DFT results

Within HSE06, a Lu-on-Nb substitution (Lu_Nb) in Nb3Se4 [P63/m, no. 176] (1 in every 12 substituted) is found to have an electronic density of states near the Fermi level (within about 0.4 eV) of 0.182 states/eV per atom.
A Sn-on-As substitution (Sn_As) in Sc4SiAsS2 [P2/m, no. 10] (1 in every 4 substituted) was studied in r2SCAN (remark: doubtful: the average over energy may be far from the value at the Fermi level itself, and can even change the other way), where its electronic density of states near the Fermi level (within about 0.4 eV) equals 0.255 states/eV per atom.
ZnRhZrMg [F-43m, no. 216] was studied in OFR2, where its electronic density of states near the Fermi level (within about 0.4 eV) equals 0.638 states/eV per atom.
Within r2SCAN, H substituting for N (site 1 of 2) in Nb3CN2 [P21] (1 in 8) is found to have an electronic density of states near the Fermi level (within about 0.4 eV) of 0.344 states/eV per atom.
Within optB86b-vdW, Pd7Te [Fm-3m] is found to have an electronic density of states near the Fermi level (within about 0.4 eV) of 1.260 states/eV per atom.
Sn4Ni2Pt [R-3m, no. 166] was studied in HISS, where its electronic density of states near the Fermi level (within about 0.4 eV) equals 0.261 states/eV per atom.
Within r2SCAN, a Nb-on-vanadium substitution (Nb_V) (next to 4 Al, 1 Mn and 9 V) in AlMnV4 [P4/mmm, no. 123] (1 in every 16 substituted) is found to have an electronic density of states near the Fermi level (within about 0.4 eV) of 1.002 states/eV per atom.
Within HSE06, MnAu5Cu [P4/mmm] is found to have an electronic density of states near the Fermi level (within about 0.4 eV) of 0.197 states/eV per atom, an electron spin polarization in an energy window around E_F of -1.94 % and a largest atomic spin magnetic moment of 4.577 μB.
CoFe2Ni3 [P1, no. 1] was studied in PBEsol, where its electronic density of states near the Fermi level (within about 0.4 eV) equals 1.063 states/eV per atom, its electron spin polarization in an energy window around E_F equals -51.09 % and its largest atomic spin magnetic moment equals 2.572 μB.
A neutral missing Rh atom (v_Rh) (site 2 of 4) in Rh9MoTa2 [P4/mmm, no. 123] (48-atom host supercell) was studied in r2SCAN+SOC, where its electronic density of states near the Fermi level (within about 0.4 eV) equals 0.614 states/eV per atom.
Within r2SCAN+rVV10+SOC, a Ta-on-Hf substitution (Ta_Hf) in Ni6HfSb [P4/mmm, no. 123] (1 in every 4 substituted) is found to have an electronic density of states near the Fermi level (within about 0.4 eV) of 0.559 states/eV per atom.
Within vdW-DF-cx, an Al-on-Mn substitution (Al_Mn) in MnCuIn2S4 [I-42m, no. 121] (1 in every 4 substituted) is found to have an electronic density of states near the Fermi level (within about 0.4 eV) of 0.352 states/eV per atom, an electron spin polarization in an energy window around E_F of -42.82 %, a total spin magnetic moment of the cell of 11.64 μB and a largest atomic spin magnetic moment of 3.816 μB.
Ag substituting for Pt (next to 12 Pt) in Pt7Pd [Fm-3m] (1 in 28) was studied in HSE06, where its electronic density of states near the Fermi level (within about 0.4 eV) equals 1.169 states/eV per atom.
Within PBEsol, YNiAl3 [Pnma] is found to have an electronic density of states near the Fermi level (within about 0.4 eV) of 0.451 states/eV per atom.
W5Nb2C7 [P-6m2, no. 187] was studied in LDA, where its electronic density of states near the Fermi level (within about 0.4 eV) equals 0.347 states/eV per atom.
As substituting for Ge in A15 V3Ge [Pm-3n] (1 in 8) was studied in BEEF-vdW, where its electronic density of states near the Fermi level (within about 0.4 eV) equals 1.278 states/eV per atom.
A Cd-on-Cu substitution (Cd_Cu) in B2 CuPd [Pm-3m, no. 221] (1 in every 16 substituted) was studied in HSE06 (remark: doubtful), where its electronic density of states near the Fermi level (within about 0.4 eV) equals 0.242 states/eV per atom.
Zr5AlSn3 [P63/mcm] was studied in HISS, where its electronic density of states near the Fermi level (within about 0.4 eV) equals 0.501 states/eV per atom.
Within r2SCAN, a neutral missing Ta atom (v_Ta) (site 1 of 3) in Ta3HfN6 [P21/m, no. 11] (40-atom host supercell) is found to have an electronic density of states near the Fermi level (within about 0.4 eV) of 0.173 states/eV per atom.
A neutral N interstitial in CaPt2O4 [P42/mmc] (28-atom cell) was studied in PBEsol, where its electronic density of states near the Fermi level (within about 0.4 eV) equals 0.423 states/eV per atom.
A Pd-on-Ru substitution (Pd_Ru) (site 7 of 9) in Ir7Ru9 [P3m1, no. 156] (with 11.1% palladium) was studied in HSE06, where its electronic density of states near the Fermi level (within about 0.4 eV) equals 0.739 states/eV per atom.
Within HSE12s, CsCl-type AlRu is found to have an electronic density of states near the Fermi level (within about 0.4 eV) of 0.607 states/eV per atom.
Within r2SCAN, Al substituting for Zn (site 2 of 3) in Ca2Pt3PdZn4 [C222] (1 in 12) is found to have an electronic density of states near the Fermi level (within about 0.4 eV) of 0.296 states/eV per atom.
A Hf-on-Ta substitution (Hf_Ta) (site 3 of 4) in NbTa4N5 [Cm, no. 8] (1 in every 12 substituted) was studied in r2SCAN+SOC, where its electronic density of states near the Fermi level (within about 0.4 eV) equals 0.224 states/eV per atom.
TaZr3N4 [R-3m, no. 166] was studied in PBEsol, where its electronic density of states near the Fermi level (within about 0.4 eV) equals 0.343 states/eV per atom.
A neutral Np vacancy in NpSbTe [P4/nmm] (24-atom cell) was studied in r2SCAN (remark: doubtful: the run may have ended in a false, metastable or unconverged electronic or spin state), where its electronic density of states near the Fermi level (within about 0.4 eV) equals 0.695 states/eV per atom, its electron spin polarization in an energy window around E_F equals 66.38 %, its total spin magnetic moment of the cell equals 25.42 μB and its largest atomic spin magnetic moment equals 3.737 μB.
Within LDA, Ni2Np [C2/m, no. 12] is found to have an electronic density of states near the Fermi level (within about 0.4 eV) of 2.004 states/eV per atom and a largest atomic spin magnetic moment of 2.869 μB.
Cr2As [P4/nmm, no. 129] was studied in r2SCAN (remark: doubtful), where its electronic density of states near the Fermi level (within about 0.4 eV) equals 0.614 states/eV per atom, its electron spin polarization in an energy window around E_F equals 3.80 % and its largest atomic spin magnetic moment equals 3.315 μB. Experiment gives it an ordered moment of 1.34 μB (for Cr, neutron diffraction).
Within SCAN, AgSn4 [Ccce] is found to have an electronic density of states near the Fermi level (within about 0.4 eV) of 0.411 states/eV per atom.
Within MS1, a Sn-on-Al substitution (Sn_Al) (5-fold site) in Al6AuBa [P4/mmm, no. 123] (1 in every 24 substituted) is found to have an electronic density of states near the Fermi level (within about 0.4 eV) of 0.256 states/eV per atom.
Within r2SCAN+rVV10, a neutral missing O atom (v_O) (next to 2 Bi and 1 Pt) in Bi2PtNiO8 [P2/m, no. 10] (24-atom host supercell) is found to have an electronic density of states near the Fermi level (within about 0.4 eV) of 0.235 states/eV per atom, an electron spin polarization in an energy window around E_F of 1.96 %, a total spin magnetic moment of the cell of 3.406 μB and a largest atomic spin magnetic moment of 1.590 μB.
Within LDA, Nb substituting for Mg in AlB2-type MgB2 [P6/mmm] (12.5% Nb) is found to have an electronic density of states near the Fermi level (within about 0.4 eV) of 0.282 states/eV per atom.